Simulation summary

Within PBE+D3(BJ), a nanosheet of MoSTe (P63mc, no. 186) (5-layer) is found to have an average nearest-neighbor distance of 2.516 angstrom, a thickness d from the bottommost to the topmost atom of 29.04 angstrom and a mean layer spacing of 6.413 angstrom.

Within PBE, HfNbCN(11-20) surface (P3m1, no. 156) (7.7-Å-thick slab) is found to have an E_vac − E_F of 3.79 eV.

SnO2 (P63/mmc) was studied in MACE-MPA-0 (machine-learned potential), where its V/N equals 30.0 Å3/atom. In the lab, SnO2 (P42/mnm) shows a volume of 11.97 Å³/atom (diffraction).

A neutral missing Rh atom (VRh) in spinel ZnRh2O4 (supercell of 56 atoms) was studied in r2SCAN, where its M_tot per cell equals 1 μ_B and its highest spin moment of any atom equals 0.087 μ_B.

Within Vashishta (force field), orthorhombic tridymite (SiO2) (C2221, no. 20) is found to have a V/N of 14.4 Å3/atom. Experiment gives it a volume of 15.08 Å³/atom (diffraction).

Within r2SCAN+rVV10, a neutral Fe vacancy (12-fold site) in Mo3Fe3N (Fd-3m) (28-atom cell) (remark: not the ground state) is found to have a N(E) within ~0.4 eV of E_F of 0.731 states/eV per atom, a spin polarisation near the Fermi level of -1.94 %, a M_tot per cell of 27.7 μ_B and a highest spin moment of any atom of 2.734 μ_B.

Within PBEsol, NiAs-type PtSn(11-20) surface (8.2-Å-thick slab) is found to have a surface energy σ of 1.26 J/m2.

Within r2SCAN, neutral Pd on the Si site (PdSi) (next to 8 Pd and 1 Pt) in PtPd5Si3 (Amm2, no. 38) (supercell of 36 atoms) is found to have an average outward movement of the atoms coordinating the defect site of 0.146 angstrom and a maximum change in position of a host atom of 0.269 angstrom.

CdPbSnS3 (Pm, no. 6) was studied in PBE, where its average distance d_avg from Pb to the 6 nearest atoms equals 2.986 angstrom and its average distance d_avg from Cd to the 6 nearest atoms equals 2.939 angstrom.

ThCu2Ge2(100) surface (I4/mmm, no. 139) (4.1-Å-thick slab) was studied in PBEsol, where its surface energy σ equals 1.55 J/m2.

Within PBE, CoCu(001) surface (P2/m, no. 10) (18.2-Å-thick slab) is found to have a N(E) within ~0.2 eV of E_F of 0.879 states/eV per atom, a spin polarisation near the Fermi level of -63.29 % and a highest spin moment of any atom of 1.656 μ_B.

Within LDA, ordered CsCl0.5I0.5(11-20) surface (R-3m, no. 166) (10.0-Å-thick slab) is found to have a CBM depth below vacuum of 1.68 eV.

Within PBEsol, Ge (remark: doubtful) is found to have an isotropic shear modulus μ (Hill approximation) of 46.61 GPa, an E_Hill of 113.7 GPa, a second-order elastic constant C11 of 114.2 GPa, a second-order elastic constant C12 of 44.38 GPa, a second-order elastic constant C44 of 56.56 GPa and a Voigt-Reuss-Hill Poisson ratio ν_VRH of 0.220. As measured, Ge (Fd-3m) has a shear modulus of 52 GPa (300 K), a Young's modulus of 132 GPa, a C11 of 128.5 GPa, a C12 of 48.3 GPa (single crystal, 300 K), a C44 of 67.7 GPa (diamond, single crystal, 300 K) and a Poisson's ratio of 0.278 (cubic).

D019 MoRh3(0001) surface (8.7-Å-thick slab) was studied in PBE, where its average nearest-neighbor distance equals 2.604 angstrom, its separation of the film's two opposite outermost atomic planes equals 6.512 angstrom and its shortest interatomic distance d_min equals 2.598 angstrom.

Within EAM (force field), AgPdAl2(110) surface (Fm-3m, no. 225) (11.1-Å-thick slab) is found to have a surface energy σ of 1.07 J/m2.

Within optB88-vdW, neutral K on the In site (KIn) in KInSn (F-43m, no. 216) (vs. pure elements, 24 atoms/cell) (remark: doubtful: it includes the strain energy of another functional's geometry) is found to have a ΔE_f of 1.12 eV.

Within RPBE+D3, In6As5Sb(010) surface (Cm, no. 8) (13.1-Å-thick slab) is found to have a computed E_g^dir of 0.586 eV.

NiSi(001) surface (Pmmn, no. 59) (9.4-Å-thick slab) was studied in PBEsol, where its average nearest-neighbor distance equals 2.337 angstrom, its separation of the film's two opposite outermost atomic planes equals 7.870 angstrom and its shortest interatomic distance d_min equals 2.337 angstrom.

The (10-10) surface of wurtzite CuI (P63mc) (7.4 Å film) was studied in PBE, where its surface energy σ equals 0.08 J/m2.

Within HSE06@PBE, BaZnAsF(100) surface (P4/nmm, no. 129) (6.3-Å-thick slab) is found to have a CBM depth below vacuum of 2.63 eV.

A slab cut parallel to the (010) plane of YScInN3 (thickness ≈ 7 Å, indices referred to the ordered cell, La substituted for the outermost Y) was studied in SCAN, where its computed E_g^dir equals 1.823 eV.

Within LDA, ZrGeSb(101) surface (P4/nmm, no. 129) (10.4-Å-thick slab) is found to have an E_vac − E_F of 4.84 eV.

TaNb3Ru4 (Cmmm) was studied in PBE, where its formation energy equals -0.29 eV atom⁻¹.

The (001) surface of CrB-type VB (Cmcm) (4.5 Å film) was studied in r2SCAN (remark: doubtful: it includes the strain energy of another functional's geometry), where its surface energy σ equals 4.02 J/m2.

HfTa2Ge4Si2 (P2, no. 3) was studied in PET-OMat-S (machine-learned potential), where its V/N equals 16.3 Å3/atom.

CaV2O6(110) surface (C2/m, no. 12) (3.4-Å-thick slab) was studied in PBE, where its ionization energy equals 7.13 eV.

AlN(110) surface (Fm-3m, no. 225) (4.3-Å-thick slab) was studied in PBEsol, where its computed band-gap energy equals 0.00 eV. In the lab, bulk AlN (P63mc) shows a band gap of 6.02 eV (298 K, direct).

SnSi2(100) surface (I-4m2, no. 119) (d_slab = 4.1 Å, hydrogen termination) was studied in PBE, where its ionization energy equals 4.86 eV.

ordered In0.25Ga0.75As (P-4m2, no. 115) was studied in GFN1-xTB (tight binding), where its V/N equals 24.3 Å3/atom.

ordered Si0.5Ge0.5O2 (I41md, no. 109) was studied in rigid-ion Morse (force field), where its mixing energy relative to SiO2 and GeO2 in the P42/mnm structure equals 17.89 meV/atom.

SrHfC3N6 (R3, no. 146) was studied in PBEsol, where its lattice parameter along the a axis equals 6.474 angstrom and its unit-cell parameter c equals 14.49 angstrom.

Sb substituting for Se (next to 1 Hg and 3 Mg) in MgHgSe2 (P3m1) (12.5% Sb) was studied in r2SCAN, where its M_tot per cell equals 0.969 μ_B and its highest spin moment of any atom equals 0.252 μ_B.